DFT results

quartz (SiO<sub>2</sub>) in P3<sub>2</sub>21, trigonal, at 1.5 GPa by HSE06@PBE → theoretical bandgap energy 8.0 eV; vs experiment: SiO2 (quartz, P3121) at ambient pressure: band gap = 9.0 eV (approximate)
O6 Ru1 Sr2 Zr1 in I4/m, tetragonal, at 3 GPa by PBEsol → theoretical bandgap energy 0.0 eV
Hg2O in Pn-3m by HSE03 → theoretical bandgap energy 0.0 eV
Ge1 Rb2 S3 in C2/m, monoclinic, +0.5% biaxial strain in the (100) plane by PBEsol → theoretical bandgap energy 2.2 eV
cubic ZrO2 in Fm-3m, at 10 GPa by HSE06@PBE → theoretical bandgap energy 5.4 eV; vs experiment: ZrO2 (cubic fluorite, Fm-3m) at ambient pressure: band gap = 5.8 eV (indirect)
AgCuAl2 in P-6m2, +3% biaxial strain in the (10-10) plane, other dimensions held by PBEsol → theoretical bandgap energy 0.0 eV
ilmenite NaBiO3 in R-3, at 4.5 GPa by PBEsol → theoretical bandgap energy 1.2 eV; vs experiment: NaBiO3 (R-3) at ambient pressure: optical gap = 2.6 eV (at an unstated temperature)
ordered RuGe<sub>0.5</sub>Si<sub>0.5</sub> in P4/mmm, tetragonal, at 8 GPa by LDA → theoretical bandgap energy 0.0 eV; vs experiment: RuGe0.5Si0.5 (alloy, P213) at ambient pressure: band gap = 0.2 eV (electrical transport)